Simulation summary

* Li2In2SiS6 [Cc]: HSE06 hybrid DFT volume per atom 22 Å^3/atom; vs observed: volume = 21.87 Å³/atom (296 K, diffraction)
* honeycomb sodium iridate: revPBE+D3 volume per atom 11 Å^3/atom
* alpha-zinc phosphide [#137]: B3LYP volume per atom 20 Å^3/atom; vs observed: volume = 18.59 Å³/atom (diffraction)
* L21 Co2FeGa: r²SCAN+D3 volume per atom 11 Å^3/atom; vs observed: volume = 11.80 Å³/atom (diffraction)
* Li2ZrF6 [P-31m]: HSEsol volume per atom 11 Å^3/atom; vs observed: volume = 11.12 Å³/atom (diffraction)
* cubic spinel cadmium chromite: optB86b-vdW volume per atom 11 Å^3/atom; vs observed: volume = 11.34 Å³/atom (diffraction)
* HgCr2S4 [Fd-3m]: DFT-LDA volume per atom 18 Å^3/atom
* triclinic CuWO4 [P-1]: revPBE (remark: it relaxed far from the starting structure) volume per atom 13 Å^3/atom; vs observed: volume = 11.02 Å³/atom (diffraction)
* SiB6 [Pm-3m]: HSEsol volume per atom 10 Å^3/atom; vs observed: volume = 10.06 Å³/atom (diffraction)
* thio-LISICON Li4GeS4: vdW-DF-cx volume per atom 19 Å^3/atom; vs observed: volume = 18.59 Å³/atom (diffraction)
* potassium nonahydridorhenate (K2ReH9) [#189]: r2SCAN meta-GGA volume per atom 12 Å^3/atom; vs observed: volume = 12.30 Å³/atom (diffraction)
* mercuric sulfate (HgSO4) [#31]: MACE-MPA-0 (a learned potential that was trained on PBE), at its own relaxed structure and not DFT's volume per atom 14 Å^3/atom; vs observed: volume = 12.65 Å³/atom (diffraction)
* scandium aluminate perovskite [#62]: r²SCAN+D4 volume per atom 9 Å^3/atom; vs observed: volume = 9.30 Å³/atom (diffraction)
* La3LuSe6 [#58]: vdW-DF2 volume per atom 30 Å^3/atom; vs observed: volume = 26.68 Å³/atom (193 K, diffraction)
* cubic perovskite potassium tantalate: revPBE+D3 volume per atom 13 Å^3/atom; vs observed: volume = 12.69 Å³/atom (298 K, diffraction)
* BGO (bismuth germanate): HSE06 hybrid DFT volume per atom 16 Å^3/atom; vs observed: volume = 15.22 Å³/atom (diffraction)